CaCu3Ge4O12 (Im-3) | r²SCAN | calculated smallest valence-to-conduction band separation at the same k-point 2.10 eV
BaNb2O6 (Pbam) | HSE06 | calculated smallest valence-to-conduction band separation at the same k-point 4.63 eV | calculated Eg^SOC 4.08 eV; vs measured: BaNb2O6 (C2221): band gap 3.77 eV (powder, diffuse reflectance), band gap 3.84 eV (powder, diffuse reflectance)
CaScO(BO3) (Pnma) | GW (G₀W₀@r²SCAN) | calculated smallest valence-to-conduction band separation at the same k-point 7.44 eV | Z_VBM 0.78 | Z factor at the conduction band edge 0.80
Ba2PbB6O12 (R-3c) | HSE06 | calculated smallest valence-to-conduction band separation at the same k-point 5.59 eV | calculated Eg^SOC 5.01 eV | calculated min. direct gap (incl. SOC) 5.17 eV
CdInF3 (C2/m) | HSE06 | calculated smallest valence-to-conduction band separation at the same k-point 2.28 eV | calculated Eg^SOC 1.48 eV
BH3Se (Pmc21) | HSE06 | calculated smallest valence-to-conduction band separation at the same k-point 5.55 eV | calculated Eg^SOC 5.42 eV
BiCdF6 (P-31c) | HSE06 | calculated smallest valence-to-conduction band separation at the same k-point 1.05 eV | calculated Eg^SOC 0.93 eV
RaPbSn (P3m1) | HSE06 | calculated smallest valence-to-conduction band separation at the same k-point 0.20 eV | calculated Eg^SOC 0.00 eV
InSb4F13 (I-4) | HSE06 | calculated smallest valence-to-conduction band separation at the same k-point 5.06 eV | calculated Eg^SOC 4.86 eV | calculated min. direct gap (incl. SOC) 5.01 eV
FrAuPuSe3 (Cmcm) | HSE06 | calculated smallest valence-to-conduction band separation at the same k-point 0.90 eV
BaAl2GeS6 (P1) | HSE06 | calculated smallest valence-to-conduction band separation at the same k-point 4.00 eV | calculated Eg^SOC 3.88 eV
Na3Sc3CrO8 (R-3m) | r²SCAN+U | calculated smallest valence-to-conduction band separation at the same k-point 1.09 eV